- AgFe2Pd in P4/nmm: r²SCAN formation energy from the elements -0.1 eV per atom
- copper metasilicate (CuSiO3) in Pmma: HSE magnetic moment 0.2 μB/atom
- BiFeO6Sr2 in P21/c, start: r²SCAN: spin-polarised G0W0 from r2SCAN r²SCAN-based G₀W₀ offset of the lowest unoccupied d level above the conduction band edge 0.06 eV
- HfSiY2 in I4/mcm: r²SCAN formation energy from the elements -0.4 eV per atom
- CdCo2InPd2Sc2 in P4mm: r²SCAN density 8.23 g/cc, formation energy ΔEcp relative to the most competing phases 75 meV atom⁻¹, cohesion energy 4.13 eV per atom, total density of states (TDOS) at EF 0.43 per eV per atom
- AlLaO5Zr in C2/c: the learned potential PET-MAD, at its own relaxed structure and not DFT's equilibrium volume predicted by a machine-learned interatomic potential 13.45 A^3/atom, ML-potential energy of formation for structures optimised with the same potential -3.562 eV per atom, ML-potential decomposition energy (negative if stable, all structures relaxed with the same potential) 112 meV atom⁻¹
- O6SiV2 in P21: r2SCAN+U theoretical minimum vertical gap between the valence and conduction bands 0.58 eV
- InMo(BO3)2 in C2/c: HSE mean altermagnetic spin-splitting energy calculated with the HSE06 hybrid functional 0.017 eV
- IrAsS3 in Pnma: r²SCAN magnetic moment 0.0 μB/atom
- HfMnO3 in P63cm: r2SCAN+U volume 12 A^3/atom
- NbSn2Bi in C2: r2SCAN+rVV10 magnetic moment 0.0 μB/atom
- Pd21V4 in I4/m, double counting: fixed, bands: r2scan, kelvin: 600: r2SCAN+DMFT at 600 K with a fixed double counting, paramagnetic paramagnetic DMFT band gap 0.0 eV, maximum persistent local moment μ_loc (one Cartesian component, paramagnetic DMFT) 0.97 μB, maximum DMFT instantaneous local moment √⟨m_z²⟩ 2.12 μB
- MnGa2S4 in Pna21: r²SCAN maximum atomic magnetic moment μ_max 4.21 μB, volume magnetization μ0M 0.00 T, lowest energy among non-FM spin configurations, referenced to FM -7 meV per magnetic atom
- Al2O4V in Pmmn: HSE theoretical band-gap energy 1.8 eV
- CSi7 in P-43m: r²SCAN density 2.50 g/cc, formation energy ΔEcp relative to the most competing phases 261 meV atom⁻¹, cohesion energy 4.85 eV per atom, total density of states (TDOS) at EF 0.02 per eV per atom
- H6MnV2 in I4/mmm: r²SCAN formation energy from the elements -0.2 eV per atom
- P2Ru2S in Pbcn: r2SCAN+rVV10 volume 15 A^3/atom
- BiCuNi2O6 in Cmmm: r2SCAN+U+rVV10 formation energy from the elements -1.0 eV per atom
- CuMn2 in Fddd: r²SCAN density 7.13 g/cc, formation energy ΔEcp relative to the most competing phases 98 meV atom⁻¹, cohesion energy 3.47 eV per atom, total density of states (TDOS) at EF 0.23 per eV per atom
- Ba4Sb2O9 in P21/c: r²SCAN formation energy from the elements -2.5 eV per atom
- lithium iron nitride (Li3FeN2) in Ibam: LDA magnetic moment 0.0 μB/atom
- NbO4Os in P21/c: r²SCAN density 8.78 g/cc, formation energy ΔEcp relative to the most competing phases 117 meV atom⁻¹, cohesion energy 6.28 eV per atom
- ferric titanate (Fe2TiO5) in C2/m: r2SCAN+U volume 13 A^3/atom; vs expt.: Fe2TiO5 (C2/c): volume = 10.43 Å³/atom (diffraction)
- Fe4P2Si2Sr in P4/nmm: r²SCAN density 5.35 g/cc, formation energy ΔEcp relative to the most competing phases 36 meV atom⁻¹, cohesion energy 4.59 eV per atom, total density of states (TDOS) at EF 0.21 per eV per atom
- AsS15Sm16(010) surface in Pmmm: r²SCAN surface energy 0.7 J/m²
- ordered Ga0.75Al0.25N in I-42m: G0W0 with the Wannier-Mott model (from r2SCAN) (remark: with the binding by the Wannier-Mott model) theoretical Eg^opt (G0W0+BSE) 3.94 eV, G0W0-BSE energy of the first direct exciton 3.94 eV; vs expt.: Ga0.75Al0.25N (alloy): optical gap = 4.2 eV (film, nanostructure, 10 K, approximate absorption edge, waveguide layer in GaN quantum dot heterostructure, photoluminescence excitation)
- Al2BiSb in P2: r2SCAN+rVV10 formation energy from the elements 0.0 eV per atom
- Tc5RuSb in Cmce: r²SCAN formation energy from the elements 0.0 eV per atom
- Cu2Mn2Te6W in P-421m: HSE theoretical band-gap energy 1.3 eV
- O6SiSn2 in P6322: r2SCAN+rVV10 density 6.29 g/cc, formation energy ΔEcp relative to the most competing phases 252 meV atom⁻¹, cohesion energy 5.27 eV per atom
- gold(I) oxide (Au2O) in Pn-3m: r2SCAN+rVV10 volume 17 A^3/atom
- zirconium (Zr) in Fmmm, spin-restricted: r²SCAN volume 23 A^3/atom; vs expt.: Zr (Im-3m): volume = 23.72 Å³/atom (diffraction)